{"compound": "YScN2", "space_group": "Cmmm", "system": "P substituting for N (site 4 of 4), 1 in 24", "method": "r²SCAN-L", "computed widest gap near the Fermi level [eV]": 0.218, "computed gap between filled and empty levels [eV]": 0.218}
{"compound": "Rb3CrH6", "space_group": "Fm-3m, no. 225", "system": "neutral missing Cr atom, 40-site supercell", "method": "TASK", "computed widest gap near the Fermi level [eV]": 3.302, "computed gap between filled and empty levels [eV]": 0.000}
{"compound": "GaAl7N7As", "space_group": "Pm, no. 6", "system": "neutral missing Al atom (site 1 of 7), 32-site supercell", "method": "HSE", "remark": "doubtful: the moment doesn't fit the electron count, so bands are partly filled on this k-mesh", "computed widest gap near the Fermi level [eV]": 0.639, "computed gap between filled and empty levels [eV]": 0.000, "net spin moment of the cell [μB]": 2, "largest spin moment on one atom [μB]": 0.443}
{"compound": "lithium chromium pyrophosphate", "space_group": "P2_1, no. 4", "method": "DD-RSH-CAM", "computed widest gap near the Fermi level [eV]": 8.390, "computed gap between filled and empty levels [eV]": 8.390, "largest spin moment on one atom [μB]": 2.658}
{"compound": "WMo3S6Te2", "space_group": "Pm, no. 6", "method": "DFT-LDA", "computed widest gap near the Fermi level [eV]": 0.760, "computed gap between filled and empty levels [eV]": 0.760}
{"compound": "rock-salt calcium oxide", "system": "Ca-site Pd, 1 in every 16 substituted", "method": "DD-r²SCANH", "remark": "doubtful", "computed widest gap near the Fermi level [eV]": 4.541, "measured": "undoped CaO (Fm-3m): band gap 7.0 eV"}
{"compound": "Cd2STe", "space_group": "Pmn2_1, no. 31", "method": "HLE16", "computed widest gap near the Fermi level [eV]": 1.464, "computed gap between filled and empty levels [eV]": 1.464}
{"compound": "MgAs2O6", "space_group": "P-31m, no. 162", "system": "neutral missing As atom, 27-site supercell", "method": "HSEsol", "computed widest gap near the Fermi level [eV]": 2.233, "computed gap between filled and empty levels [eV]": 1.425, "net spin moment of the cell [μB]": 5, "largest spin moment on one atom [μB]": 0.650}
{"compound": "BiVO4", "space_group": "Pnna", "method": "r²SCAN", "computed widest gap near the Fermi level [eV]": 2.484, "computed gap between filled and empty levels [eV]": 2.484}
{"compound": "zinc gallate", "space_group": "Imma, no. 74", "system": "Zn-site Mg, 1 in every 4 substituted", "method": "HSE", "computed widest gap near the Fermi level [eV]": 3.495, "computed gap between filled and empty levels [eV]": 3.495}
{"compound": "LiSrP", "space_group": "P-6m2, no. 187", "system": "Sr-site La, 1 in every 8 substituted", "method": "r²SCAN+rVV10", "computed widest gap near the Fermi level [eV]": 0.866, "computed gap between filled and empty levels [eV]": 0.000}
{"compound": "Ca3AsClBr2", "space_group": "P4/mmm, no. 123", "system": "neutral As-on-Cl antisite, 28-site supercell", "method": "HSE", "computed widest gap near the Fermi level [eV]": 0.992, "computed gap between filled and empty levels [eV]": 0.000, "net spin moment of the cell [μB]": 2}
{"compound": "delafossite ScAgO2", "space_group": "R-3m", "system": "S substituting for O, 1 in 26", "method": "r²SCAN", "computed widest gap near the Fermi level [eV]": 2.503, "computed gap between filled and empty levels [eV]": 2.503, "measured": "undoped ScAgO2 (R-3m): optical gap 3.8 eV (powder, diffuse reflectance)"}
{"compound": "wolframite-type scandium tantalate", "space_group": "P2/c, no. 13", "method": "AK13", "computed widest gap near the Fermi level [eV]": 4.545, "computed gap between filled and empty levels [eV]": 4.545}
{"compound": "reidite (zirconium silicate)", "method": "GW (G₀W₀@HSE06)", "computed widest gap near the Fermi level [eV]": 6.780, "computed gap between filled and empty levels [eV]": 6.780, "measured": "ZrSiO4 (amorphous): band gap 6.0 eV"}
{"compound": "In3GaAl4N8", "space_group": "R-3m, no. 166", "method": "HSE", "computed widest gap near the Fermi level [eV]": 2.736, "computed gap between filled and empty levels [eV]": 2.736}